Calculated properties

## Ca$_8$BiSb$_3$O$_2$ (space group Amm2, No. 38)
PBE0@PBE results
calculated electronic band gap: 2.36 eV

## Mg$_6$SeS$_2$Te$_3$ (space group P-62m, No. 189)
HSE06+D3(BJ) results
calculated electronic band gap: 1.81 eV

## Ge3SSeTe(11-20) (space group P3m1), slab thickness = 7.9 Å
HSE06 results
calculated electronic band gap: 1.11 eV

## (11-20) InGaAs$_2$ surface (space group P3m1, No. 156), thickness t = 8.4 Å
HSE06+D3(BJ) results
calculated electronic band gap: 1.75 eV
expt.: Ga0.5In0.5As (alloy, F-43m): band gap = 0.72 eV (polycrystal, 300 K, direct, n = 5e16 to 2.5e18 cm-3, photoconductivity)

## Nb$_2$W$_2$S$_4$TeSe$_3$, sheet
PBE results
calculated electronic band gap: 0.00 eV

## (100) BaZrO$_3$ surface (space group I4/mcm, No. 140), thickness t = 6.0 Å
PBE0@PBE results
calculated electronic band gap: 5.56 eV
expt.: bulk BaZrO3 (cubic perovskite, Pm-3m): band gap = 5.3 eV

## SiO2 (space group Pna21)
HSE06@PBE results
calculated electronic band gap: 7.44 eV
expt.: SiO2 (hexagonal, P3121): band gap = 8.9 eV (direct)

## (110) zinc-blende InN surface, thickness t = 10.6 Å
HSE06 results
calculated electronic band gap: 1.10 eV
expt.: bulk InN (zincblende, F-43m): band gap = 0.61 eV (direct)

## (110) zinc-blende SiGe surface, H-terminated 11.7 Å slab
rSCAN results
calculated electronic band gap: 1.20 eV
expt.: Si0.5Ge0.5 (alloy, amorphous): optical gap = 1.45 eV (film, hydrogenated a-Si,Ge:H, about 50 at.% Ge, glow discharge, Tauc plot)

## α-KHF2 (space group I4/mcm), (100) surface, 10.9 Å film
r2SCAN results
calculated electronic band gap: 7.82 eV

## B2 NiMn (space group Pm-3m), (110) surface, 6.1 Å film
revPBE results
calculated electronic band gap: 0.00 eV
expt.: bulk NiMn (L1_0, P4/mmm): band gap = 0 eV (a metal, no gap)

## VW2Si6 (space group Immm), (001) surface, 9.5 Å film
PBE results
calculated electronic band gap: 0.00 eV

## (11-20) In$_2$AsSb surface (space group P3m1, No. 156), thickness t = 9.1 Å
HSEsol results
calculated electronic band gap: 1.37 eV
expt.: InAs0.50Sb0.50 (alloy, zinc blende, F-43m): band gap = 0.11 eV (film, 5 K, magneto-infrared transmission)

## GeSi2 (space group C2/c), (001) surface, 6.5 Å film, hydrogen-capped
HSE06@PBE results
calculated electronic band gap: 1.72 eV

## (11-20) AgHF$_2$ surface (space group R-3m, No. 166), thickness t = 3.7 Å
HSE03 results
calculated electronic band gap: 4.13 eV

## LiAlH4 (space group P-43m), (110) surface, 14.2 Å film
LDA results
calculated electronic band gap: 3.15 eV

## ScGe$_2$SbSe$_5$ (space group P3m1, No. 156)
HSEsol results
calculated electronic band gap: 0.94 eV

## Sb$_3$GaSe$_4$Te$_2$ (space group Cm, No. 8)
HSE06 results
calculated electronic band gap: 0.53 eV

## 2H-WTe$_2$ (space group P6$_3$/mmc, No. 194), sheet, 4L
LDA (VWN) results
calculated electronic band gap: 0.86 eV
expt.: WTe2 (1T', 6-layer polytype): band gap = 0.06 eV (quantum spin Hall monolayer on bilayer graphene/6H-SiC, ARPES)

## (110) tetragonal AgGaS$_2$ surface, thickness t = 6.1 Å
rev-vdW-DF2 results
calculated electronic band gap: 1.82 eV
expt.: bulk AgGaS2 (chalcopyrite, I-42d): band gap = 2.63 eV (direct)

## MgCuAl$_2$ (space group Cmcm, No. 63)
PBEsol results
calculated electronic band gap: 0.00 eV

## MgO, (0001) film, about 11 Å thick
MS2 results
calculated electronic band gap: 3.59 eV

## (110) RbInS$_2$ surface (space group I-42d, No. 122), thickness t = 5.2 Å
vdW-DF-C09 results
calculated electronic band gap: 2.85 eV

## (010) BaZnF$_4$ surface (space group Cmc2$_1$, No. 36), thickness t = 7.3 Å
B3LYP results
calculated electronic band gap: 7.14 eV